Computed values

Calculations on PdIn (space group C2/m, monoclinic) with LDA (remark: doubtful: it includes the strain energy of another functional's geometry) yield a formation enthalpy of -0.53 eV atom⁻¹. As measured, PdIn (Pm-3m) has a formation enthalpy of -122.8 kJ/mol, or -0.6364 eV/atom (powder, 320 K, liquid-tin solution calorimetry).

Calculations on Na$_2$VS$_2$F (space group C2/m, monoclinic) (under +2.25% shear between [010] and [100]) with r2SCAN yield a net magnetic moment μ of 0.00 μB per atom.

Calculations on Sc$_3$Rh$_2$Pt (space group P4/mmm, tetragonal) ((001)-plane biaxial strain: -1%) with PET-OMAD-S (machine-learned potential) yield an atomic volume of 16.4 A^3/atom.

Calculations on Ta$_4$Mn (space group I4/m, tetragonal) with HSE06 yield a formation enthalpy of 0.20 eV atom⁻¹.

Calculations on MoNi$_2$Ga (space group P4/mmm, tetragonal) with LDA (remark: doubtful: it includes the strain energy of another functional's geometry) yield a formation enthalpy of -0.21 eV atom⁻¹.

Calculations on GdRhGa (space group C2/m, monoclinic) with PET-OMat-S (machine-learned potential) yield a frequency of the lowest Γ-point optical mode (negative values denote imaginary frequencies) of 45.52 cm-1.

With r²SCAN+SOC, we obtain for Sc2Ti2BiSb (space group I4mm) an electronic DOS in a window of about ±0.2 eV centered on the Fermi energy of 1.096 states/eV per atom.

With EAM (force field), we obtain for FeAg$_8$ (space group I4/mmm, tetragonal) a bulk modulus of 116 GPa.

With r²SCAN+D3(BJ), we obtain for Zr$_4$O$_4$TeS$_3$ (space group I4mm, tetragonal) a calculated energy gap of 1.30 eV.

With PET-OMat-S (machine-learned potential), we obtain for CaSn4Se5 (space group R-3m) a bulk modulus of 46 GPa.

With r2SCAN, we obtain for MoCo (space group Pm$\bar{3}$m, cubic) (keeping the TiCo lattice) a largest atomic spin magnetic moment of 1.788 μB.

With r2SCAN, we obtain for ordered Sn$_{0.5}$Ge$_{1.5}$Pb$_3$ (space group Imm2, orthorhombic) a formation enthalpy of 0.20 eV atom⁻¹.